Formula & Symmetry & Functional & V/N [Å³/atom] & measured \\
\hline
Ca3AuN & Pnma & r²SCAN & 22.2 & Ca3AuN (Pm-3m): volume = 22.42 Å³/atom (diffraction) \\